Computed values

Sc$_{3}$Ir$_{2}$Ag (space group Cmmm, orthorhombic) by DFT-PBEsol -> average volume per atom 17.1 A^3/atom
wurtzite beryllium monoxide, +2% uniaxial strain along [11-20] by DD-r2SCANH -> computed min. direct gap 11.31 eV [experiment: unstrained BeO (wurtzite, P63mc): band gap 10.6 eV]
InGa$_{2}$Sb$_{3}$ (space group C222, orthorhombic) by DFT-r2SCAN (remark: without LO-TO splitting) -> ω$_{max}$(Γ) 212 cm⁻¹
CuAu-I-type IrMn, +2.25% uniaxial strain along [001], other dimensions held by vdW-DF-C09 -> computed energy gap 0.00 eV
Al$_{3}$P$_{2}$As (space group I$\bar{4}$m2, tetragonal) by DFT (LDA) -> computed min. direct gap 1.793 eV
Rh$_{3}$P$_{2}$ (space group P$\bar{4}$m2, tetragonal) by DFT-HSE06 -> average DOS within approximately ±0.2 eV of the Fermi level 0.332 states/eV per atom
V$_{2}$Rh$_{3}$Ir$_{3}$ (space group P$\bar{6}$m2, hexagonal) by PET-MAD-S 1.6 (machine-learned potential) (remark: without LO-TO splitting) -> ω$_{max}$(Γ) 254 cm⁻¹
CaAl2Se4 (space group I-4) by DFT (LDA) -> average electron effective mass 0.22 m₀
Y$_{2}$CrN (space group R$\bar{3}$m, rhombohedral), -1.5% biaxial strain in the (0001) plane by DFT-HSE06 -> average volume per atom 20.4 A^3/atom
In2Al3As3P2 (space group R3m), +0.5% biaxial strain in the (0001) plane by DFT-r2SCAN (remark: without LO-TO splitting) -> ω$_{max}$(Γ) 448 cm⁻¹
MgCd3Te4 (space group I-42m) by WC -> computed energy gap 0.96 eV
GaB$_{2}$NP$_{2}$ (space group P3m1, trigonal) by MS2 -> average electron effective mass 0.25 m₀
GaAlBAs$_{3}$ (space group P3m1, trigonal) by PET-OMat-S (machine-learned potential) -> lowest ω$_{opt}$(Γ) (< 0 if imaginary) 59.17 cm⁻¹, Tr(κ$_{L}$)/3 at 300 K 20.10 W/m·K, lattice thermal conductivity perpendicular to the c axis at 300 K 21.63 W/m·K, c-axis component of the lattice thermal conductivity tensor at 300 K 17.04 W/m·K, orientation-averaged phonon thermal conductivity at 300 K for isotopically pure material 20.37 W/m·K
Ru$_{4}$NiPdAl$_{4}$ (space group Amm2, orthorhombic), -1.5% uniaxial strain along [001], other dimensions held by DFT (LDA) -> average DOS within approximately ±0.2 eV of the Fermi level 1.062 states/eV per atom
Hf$_{3}$Si$_{5}$C$_{8}$ (space group P3m1, trigonal) by SCAN -> computed min. direct gap 0.971 eV
OsPdAs (space group F$\bar{4}$3m, cubic) by SOGGA (remark: without LO-TO splitting) -> ω$_{max}$(Γ) 253 cm⁻¹
Ba$_{3}$In$_{2}$O$_{6}$ (space group I4/mmm, tetragonal), +3% shear strain between [110] and [001] by PET-MAD-S 1.6 (machine-learned potential) (remark: without LO-TO splitting) -> ω$_{max}$(Γ) 583 cm⁻¹
Mo$_{2}$CoB$_{2}$ (space group Immm, orthorhombic), +0.5% biaxial strain in the (001) plane by HISS -> average volume per atom 9.9 A^3/atom
V$_{3}$TaRu$_{2}$ (space group P4/mmm, tetragonal) by DFT (LDA) -> formation energy from the elements -0.18 eV/atom
hcp elemental iron (space group P6$_{3}$/mmc, hexagonal), +1.5% biaxial strain in the (11-20) plane by DFT (LDA) -> average volume per atom 9.7 A^3/atom [experiment: unstrained Fe (Im-3m): volume 11.64 Å³/atom (10 K, diffraction)]
YVSe$_{4}$ (space group I4$_{1}$/a, tetragonal) by PET-OMAD-S (machine-learned potential) -> lowest ω$_{opt}$(Γ) (< 0 if imaginary) 30.89 cm⁻¹
Cs$_{3}$K$_{3}$Br$_{2}$ClI$_{3}$ (space group Cm, monoclinic) by PET-OMAD-S (machine-learned potential) -> average volume per atom 43.5 A^3/atom
RhCu$_{2}$Al (space group P4mm, tetragonal) by SCAN+rVV10 -> average DOS within approximately ±0.2 eV of the Fermi level 0.339 states/eV per atom, mean Fermi speed 5.386 10⁵ m/s
Ga$_{4}$BAs$_{5}$ (space group I$\bar{4}$m2, tetragonal), +1% uniaxial strain along [100] by DFT-HSE06 -> lowest ω$_{opt}$(Γ) (< 0 if imaginary) 65.38 cm⁻¹